* cubic CsPbBr3 (space group Pm-3m): LDA hole effective mass m_h* harmonically averaged over directions 0.107 m₀; vs experiment: CsPbBr3 (Pnma): hole mass = 0.26 m_e (angle-resolved photoelectron spectroscopy)
* cubic BiHfBaNaO₆ (space group F-43m, no. 216): revPBE (remark: doubtful: it includes the strain energy of another functional's geometry) formation energy -2.11 eV/atom
* cubic ZnAu₃ (space group Pm-3m, no. 221): PET-OMAD-S (machine-learned potential) polycrystalline P-wave velocity 3.285 km s⁻¹, S-wave velocity of the polycrystalline material 1.178 km s⁻¹, elastic Debye temperature θ_D 157.7 K
* monoclinic CoFeO₂ (space group P2/m, no. 10), under biaxial strain of -0.75% in the (100) plane: PBEsol highest spin magnetic moment among all atomic sites 3.422 Bohr magnetons, total energy per atom referenced to zero strain 0.959 meV per atom, average in-plane stress (tensile positive) -2.083 GPa